With GGA-PBEsol, we obtain for tetragonal ordered Mg0.8Zn0.2O (#139) (at 3 GPa) a cell volume per atom of 9 Å³/atom.
With GGA-PBEsol, we obtain for cubic Ag3AsSe4 (#215) a cell volume per atom of 25 Å³/atom.
With LDA, we obtain for trigonal GeSe (#156) (remark: doubtful: it relaxed to a cell whose proportions differ from the given one's by over 8%) a cell volume per atom of 23 Å³/atom. Measurements on GeSe (Pnma) find a volume of 22.57 Å³/atom (diffraction).
Calculations on WC-type NbN with TM yield a cell volume per atom of 11 Å³/atom. In experiments on it, the volume is 10.44 Å³/atom (diffraction).
With rVV10, we obtain for Cr3Si-type Ti3Pt a cell volume per atom of 16 Å³/atom. In experiments on it, the volume is 15.91 Å³/atom (diffraction).
Calculations on trigonal Rb2SnH6 (#164) with HSE yield a cell volume per atom of 16 Å³/atom.
Calculations on monoclinic YSc3Hf4Ag4 (#8) with PET-MAD-S 1.6 (machine-learned potential) yield a cell volume per atom of 21 Å³/atom.
Calculations on hexagonal ScPt2Zn3 (#191) ((0001) plane strained biaxially by -0.5%) with HSE yield a cell volume per atom of 16 Å³/atom.
Calculations on Mg5SSe4 (Immm) with MACE-MPA-0 (machine-learned potential) yield a cell volume per atom of 20 Å³/atom.
Calculations on trigonal RbCdYBr6 (#149) with r²SCAN0 yield a cell volume per atom of 38 Å³/atom.
Calculations on orthorhombic Mg4Bi2AsPO12 (#38) (at 1.5 GPa) with PET-OMAD-S (machine-learned potential) yield a cell volume per atom of 13 Å³/atom.
Calculations on tetragonal RbO4Cl (#121) with MACE-MPA-0 (machine-learned potential) yield a cell volume per atom of 20 Å³/atom. In experiments on RbO4Cl (Pnma), the volume is 16.82 Å³/atom (diffraction).